crystal & symmetry & case & functional & remark & result & experiment \\
\hline
AuGa$_2$SnSr (100) & Imm2, orthorhombic & 8.7 Å film & mBEEF & - & work function 4.0 eV & - \\
AgAlBa$_4$Zn$_2$ & Pmm2, orthorhombic & - & GGA-PBEsol & - & density of states within about 0.4 eV of the Fermi level 0.878 states/eV per atom & - \\
CoCu$_4$Ni & R$\bar{3}$m, rhombohedral & - & SevenNet-l3i5 (machine-learned potential) & - & lowest optical phonon at the zone centre (negative if imaginary) -26.08 cm⁻¹ & - \\
Ca2Pt2GaSn3 & Cm & (010) surface, 8.7 Å film & GGA-PBEsol & - & density of states within about 0.2 eV of the Fermi level 0.400 states/eV per atom & - \\
BrCl$_3$H$_8$La$_4$ & Pm, monoclinic & - & r2SCANh & doubtful: it includes the strain energy of another functional's geometry & energy of mixing from LaH2Br and LaH2Cl in the R-3m structure 0.345 meV/atom & - \\
Al$_2$Hf$_2$Ni$_3$Pd & P3m1, trigonal & neutral hafnium antisite on the palladium site (Hf$_\text{Pd}$), 32-atom cell, from the pure elements & HSE06 hybrid DFT & doubtful: it includes the strain energy of another functional's geometry & formation energy 3.5 eV & - \\
AlNi$_3$ & Pmmn, orthorhombic & - & MACE-MPA-0 (machine-learned potential) & - & volume 11 Å³ per atom & - \\
orthorhombic BaSi2 & Pnma & Ti substituting for Si (site 2 of 3), 1 in 16 & r2SCAN meta-GGA & - & net spin moment of the cell 2 μB; largest spin moment on one atom 1.235 μB & - \\
Al$_3$NbTi$_2$ & Cmmm, orthorhombic & neutral titanium antisite on the niobium site (Ti$_\text{Nb}$), 36-atom cell & rev-vdW-DF2 & - & density of states within about 0.4 eV of the Fermi level 0.743 states/eV per atom & - \\
CaLaPt4 & F-43m & Au substituting for Pt, 1 in 16 & HSE06 hybrid DFT & - & density of states within about 0.4 eV of the Fermi level 0.460 states/eV per atom & - \\
AlAsIn$_2$Sb$_2$ & P3m1, trigonal & neutral aluminum antisite on the antimony site (Al$_\text{Sb}$) (site 3 of 4), 36-atom cell, from the pure elements & PBEsol+D3 & doubtful: it includes the strain energy of another functional's geometry & formation energy 2.2 eV & - \\
LiNaTe$_2$Zn (11$\bar{2}$0) & P3m1, trigonal & 6.6 Å film & r2SCAN+SOC & - & calculated smallest direct gap 2.136 eV & - \\
AsCa & P$\bar{6}$2m, hexagonal & - & r2SCAN meta-GGA & - & volume 26 Å³ per atom & volume 26.39 Å³/atom (diffraction) \\
CaGa$_3$Zn & I4mm, tetragonal & - & r2SCAN meta-GGA & - & lattice constant a 4.158 Å; lattice constant c 11.04 Å; density 5.475 g/cm³; mean distance to the nearest neighbour 2.638 Å; shortest distance between two atoms 2.441 Å & - \\
TaNb5C6 & R32 & B substituting for C (site 3 of 3), 1 in 12 & GGA-PBEsol & - & substitution energy 0.5 eV & - \\
AlPdPt$_2$ & P4/mmm, tetragonal & - & MACE-MPA-0 (machine-learned potential) & - & bulk modulus 198 GPa & - \\
AuCu$_2$La & R3m, rhombohedral & - & GGA-PBEsol & without LO-TO splitting & highest zone-center phonon 205 cm⁻¹ & - \\
K$_2$Li$_2$O$_4$Pb & C2/m, monoclinic & neutral interstitial fluorine (F$_\text{i}$), 27-atom cell, from the pure elements & GGA-PBEsol & - & formation energy -0.6 eV & - \\
ilmenite-type CaO$_3$Sn (11$\bar{2}$0) & - & 5.5 Å film & r2SCAN meta-GGA & - & surface energy 1.3 J/m² & - \\
AgInS2 & Pmn21 & (100) surface, 6.2 Å film & BEEF-vdW & - & ionization energy 6.0 eV & - \\
As$_2$Ga$_3$In$_3$Sb$_4$ & Pmm2, orthorhombic & germanium atom occupying a gallium lattice site (Ge$_\text{Ga}$) (site 1 of 3), 1 in 6 & PBEsol+D3(BJ) & - & calculated gap between filled and empty levels 0.000 eV & - \\
CaCoNiSi$_2$ & I$\bar{4}$m2, tetragonal & neutral nickel antisite on the silicon site (Ni$_\text{Si}$), 25-atom cell, from the pure elements & HSE06 hybrid DFT & doubtful: it includes the strain energy of another functional's geometry & formation energy 1.8 eV & - \\
F$_6$PdRb$_2$ (111) & Fm$\bar{3}$m, cubic & 9.9 Å film & GGA-PBEsol & - & ionization energy 6.9 eV & - \\
CuO$_4$Ru & Pnc2, orthorhombic & - & mBEEF & doubtful: a missing or small moment may come from starting with too little spin, or none & density of states within about 0.4 eV of the Fermi level 0.549 states/eV per atom & - \\
As$_4$Ga$_3$In$_5$Sb$_4$ & P1, triclinic & neutral missing arsenic atom (v$_\text{As}$) (site 3 of 4), 32-atom cell & HSE06 hybrid DFT & - & calculated gap between filled and empty levels 0.000 eV & - \\
Bi$_2$Sb$_4$Se$_3$Te$_6$ & Cm, monoclinic & ultrathin sheet, 1 layer & PBEsol+D3(BJ) & - & electron affinity 4.3 eV & - \\
Mo$_2$O$_6$W (001) & P4$_2$/mnm, tetragonal & 12.1 Å film & HSE06 hybrid DFT & - & work function 3.4 eV & - \\
ClPrTe & P4/nmm, tetragonal & - & GGA-PBEsol & - & formation energy -1.8 eV per atom & - \\
MgNi$_2$O$_4$ & C2/m, monoclinic & - & GGA-PBEsol & - & lattice constant a 10.01 Å; lattice constant b 5.804 Å; lattice constant c 5.807 Å & - \\
ordered Mg$_{0.5}$Cd$_{0.5}$S & Cm, monoclinic & - & GGA-PBEsol & - & electron effective mass 0.20 electron masses & - \\
spinel Cu$_2$GeO$_4$ & - & gallium atom occupying a germanium lattice site (Ga$_\text{Ge}$), 1 in 4 & GGA-PBEsol & doubtful: it relaxed to a cell whose proportions differ from the given one's by over 8% & net spin moment of the cell 0.000 μB; largest spin moment on one atom 0.464 μB & - \\
Nb$_4$Pt (100) & Fmmm, orthorhombic & 6.9 Å film & mBEEF & - & work function 3.7 eV & - \\